{"formula": "wurtzite indium antimonide (11-20) surface", "sg": "P63mc, hexagonal", "case": "4.6 Å slab", "xc": "GGA-PBEsol", "mean nearest-neighbour distance [angstrom]": 2.777, "slab thickness between the outermost nuclei [angstrom]": 2.920, "shortest interatomic contact [angstrom]": 2.777}
{"formula": "CoTi (110) surface", "sg": "Pm-3m, cubic", "case": "8.3 Å slab", "xc": "LDA", "remark": "doubtful", "calculated electronic band gap [eV]": 0.0, "experiment": "bulk CoTi (Pm-3m): band gap = 0 eV (a metal, no gap)"}
{"formula": "SiGe3", "sg": "P3m1, trigonal", "xc": "GFN1-xTB (tight binding)", "mean atomic volume [Å³/atom]": 24}
{"formula": "KLaIrO4", "sg": "I4mm", "case": "N substituting for O (next to 1 Ir), 25% N", "xc": "MS2", "remark": "doubtful", "average DOS within approximately ±0.4 eV of the Fermi level [states/eV per atom]": 0.767}
{"formula": "In2AlGaO6", "sg": "R3", "xc": "GW (G0W0 from PBEsol)", "calculated electronic band gap [eV]": 3.7}
{"formula": "Ta2AsP", "sg": "Imm2, orthorhombic", "case": "Vac_Ta^× defect (next to 4 As and 2 P), 36-atom simulation cell", "xc": "GGA-PBEsol", "average DOS within approximately ±0.4 eV of the Fermi level [states/eV per atom]": 0.362}
{"formula": "LaScTa2O8", "sg": "Cm, monoclinic", "xc": "optB88-vdW", "mean atomic volume [Å³/atom]": 13}
{"formula": "LuNi2B2C", "sg": "I4/mmm", "xc": "r²SCAN", "average DOS within approximately ±0.2 eV of the Fermi level [states/eV per atom]": 0.475}
{"formula": "TiW2 (100) surface", "sg": "C2/m, monoclinic", "case": "15.7 Å slab", "xc": "r²SCAN", "remark": "doubtful: it includes the strain energy of another functional's geometry", "surface energy per unit area [J/m^2]": 3.1}
{"formula": "AlVC2", "sg": "R3m", "xc": "GGA-PBE", "calculated width of the largest electronic gap close to E_F [eV]": 0.854, "calculated gap between the highest occupied and lowest unoccupied levels [eV]": 0.854}
{"formula": "hexagonal close-packed silver (0001) surface", "case": "7.1 Å slab", "xc": "SCC-DFTB (tight binding)", "average DOS within approximately ±0.2 eV of the Fermi level [states/eV per atom]": 0.376}
{"formula": "YAuPb (110) surface", "sg": "F-43m, cubic", "case": "9.5 Å slab", "xc": "GGA-PBEsol", "surface energy per unit area [J/m^2]": 1.2}
{"formula": "B1 potassium fluoride (110) surface", "case": "20.6 Å slab", "xc": "LDA", "electron affinity χ [eV]": 1.0}
{"formula": "GaAlSb2", "sg": "P-4m2", "case": "(100) surface, 15.2 Å film", "xc": "GGA-PBEsol", "VBM depth below vacuum [eV]": 4.7}
{"formula": "Ti2TaNbRu4", "sg": "P4/mmm, tetragonal", "xc": "PET-MAD-S 1.6 (machine-learned potential)", "bulk modulus [GPa]": 163}
{"formula": "mercury", "case": "(101)-cut slab, ca. 12 Å thick, outermost mercury exchanged for zinc", "xc": "PBEsol+SOC", "average DOS within approximately ±0.2 eV of the Fermi level [states/eV per atom]": 0.269}
{"formula": "ZnAl2O4 spinel", "sg": "Fd-3m", "xc": "rigid-ion Morse (force field)", "mean atomic volume [Å³/atom]": 9, "experiment": "volume = 9.44 Å³/atom (diffraction)"}
{"formula": "Cd5HgSe3Te3", "sg": "Cm, monoclinic", "xc": "PET-OMat-S+D3(BJ) (machine-learned potential)", "bulk modulus [GPa]": 42}
{"formula": "Pd2SiGe", "sg": "Pmc21", "xc": "GGA-PBE", "average DOS within approximately ±0.2 eV of the Fermi level [states/eV per atom]": 0.245}
{"formula": "NbSSe", "case": "free-standing 2D crystal", "xc": "HSE03", "remark": "doubtful: this k-mesh is coarse for a metal", "WF [eV]": 5.2}
{"formula": "In2GaAlN4 (010) surface", "sg": "Cm, monoclinic", "case": "6.7 Å slab", "xc": "GGA-PBE", "electron affinity χ [eV]": 4.5}
{"formula": "Sn6Ge8SiC5", "sg": "Pm, monoclinic", "xc": "RPBE", "remark": "doubtful: it includes the strain energy of another functional's geometry", "ΔH_f [eV atom⁻¹]": 0.6}
{"formula": "cadmium germanium phosphide", "sg": "R3m, rhombohedral", "case": "Al_Ge defect, 1-in-7 replacement", "xc": "GGA-PBEsol", "unit-cell edge length a [angstrom]": 3.977, "lattice parameter c [angstrom]": 19.77, "⟨d⟩ from the doped site to its 4 NNs [angstrom]": 2.433, "relative variation of the volume per atom [%]": -0.667}
{"formula": "WMo2S6", "sg": "Cm, monoclinic", "case": "free-standing 2D crystal, 3L", "xc": "optB88-vdW", "calculated direct gap E_g,dir [eV]": 0.953}